Calculated properties

Bi2SeTe2, nanosheet by DFT (PBEsol) (remark: doubtful) → electron affinity χ 4.8 eV
AgLiO in P4/mmm, at 2.5 GPa by DFT (r2SCAN) → cell volume per atom 12 Å³ per atom
SrP2V2O8 in R-3 by DFT (r2SCAN) → total magnetic moment per atom 0.0 μB per atom
Al2AsSb in Cm, -0.8% biaxial strain in the (100) plane by PET-OMat-S (machine-learned potential) → E(ε) − E(0) 1.510 meV per atom, mean biaxial stress (tension positive) -1.091 GPa
NbHfSr2O6 in P4/mmm by DFT (r2SCAN) → calculated density 6.667 g/cm³, average distance from each atom to its closest neighbor 2.199 Å, unit-cell parameter a 4.068 Å, lattice parameter c 8.166 Å, average distance from the Hf site to its 6 nearest neighbors 2.043 Å
L21 SnCo2Ti by DFT (r2SCAN) → total magnetic moment per atom 0.5 μB per atom; vs experiment: saturation moment per atom = 0.48 μB
Ba2NF in P-3m1 by GLLB-SC → conduction-band effective mass 0.70 m_e
Cr6YGe6 in P6/mmm, +0.5% uniaxial strain along [0001] by DFT (PBEsol) → density of states N(E) averaged over approximately E_F ± 0.4 eV 0.802 states/eV per atom, E(ε) − E(0) 0.312 meV per atom, uniaxial stress (tension positive) 1.814 GPa
Ag5InAsO6 in P312, +0.5% biaxial strain in the (0001) plane by SevenNet-0 (machine-learned potential) → cell volume per atom 14 Å³ per atom
Al2PAs in R3m by GFN1-xTB (tight binding) → cell volume per atom 21 Å³ per atom
Ga2Ca5As6 in Pbam, at 0.5 GPa by HSE06@PBE → computed E_g 0.7 eV
cotunnite-type barium diiodide, +3% biaxial strain in the (001) plane by DFT (PBE) → E(ε) − E(0) 6.305 meV per atom, mean biaxial stress (tension positive) 0.741 GPa
GaAl2N3 in Pm, +1% uniaxial strain along [010] by DFT (PBE) → m_h* (harmonic average over directions) 0.622 m_e, E(ε) − E(0) 0.967 meV per atom, uniaxial stress (tension positive) 2.885 GPa
NbYSe2Te2 in P-6m2, at 8 GPa by r2SCAN+D3(BJ) → density of states N(E) averaged over approximately E_F ± 0.2 eV 0.859 states/eV per atom
TlInSb2 in P4/mmm by DFT (PBEsol) → calculated density 8.425 g/cm³, average distance from each atom to its closest neighbor 3.135 Å, unit-cell parameter a 4.017 Å, lattice parameter c 6.872 Å, average distance from the Sb site to its 14 nearest neighbors 3.539 Å
fcc palladium, -3% biaxial strain in the (001) plane, other dimensions held by LAK → density of states N(E) averaged over approximately E_F ± 0.2 eV 2.042 states/eV per atom, Fermi velocity averaged over the Fermi surface 2.829 10⁵ m/s, E(ε) − E(0) 27.45 meV per atom, mean biaxial stress (tension positive) -9.887 GPa